With HSE06 hybrid DFT, we obtain for K2AmCl6 (P21/c) a calculated minimum direct band gap of 1.83 eV.
With HSE06 hybrid DFT, we obtain for monoclinic strontium holmium bismuth oxide Sr2HoBiO6 (P21/c) (remark: 4f levels left out) a calculated minimum direct band gap of 4.02 eV, a calculated band gap with SOC of 3.78 eV and a calculated direct band gap with SOC of 4.04 eV.
Calculations on orthorhombic C4H4IN3 (Cmce) with r2SCAN+rVV10 yield a volume per atom of 11.9 Å³ per atom. Experiment gives it a volume of 12.66 Å³/atom (295 K, diffraction).
Calculations on K2NaPuCl6 (P21/c) with r2SCAN+U yield an E_hull of 23 meV per atom and a crystallographic density Dx of 3.17 g cm⁻³.
With r2SCAN meta-GGA, we obtain for Zr3Ti3CoSe2 (P-62m) an elastic constant C11 of 229 GPa, an elastic constant C12 of 90.2 GPa, an elastic constant C13 of 95.4 GPa, an elastic constant C33 of 237 GPa and an elastic constant C44 of 98.0 GPa.
Calculations on orthorhombic cesium vanadium sulfide Cs3VS4 (Pnma) with r2SCAN+rVV10 yield a compression modulus of 20 GPa.
Calculations on hexagonal Hf2ZnAl3 intermetallic (P63/mmc) with r2SCAN meta-GGA yield a compression modulus of 127 GPa.
Calculations on rhombohedral BaAuAl2 intermetallic (R-3m) with r2SCAN meta-GGA yield a number of 5p electrons per barium atom in filled states of 6.0, a centroid of the occupied Ba 5p PDOS (EF = 0) of -14.02 eV, a number of 5d electrons per gold atom in filled states of 9.6, a centroid of the occupied Au 5d PDOS (EF = 0) of -5.62 eV, a number of 3p electrons per aluminum atom in filled states of 2.6 and a centroid of the occupied Al 3p PDOS (EF = 0) of -2.93 eV.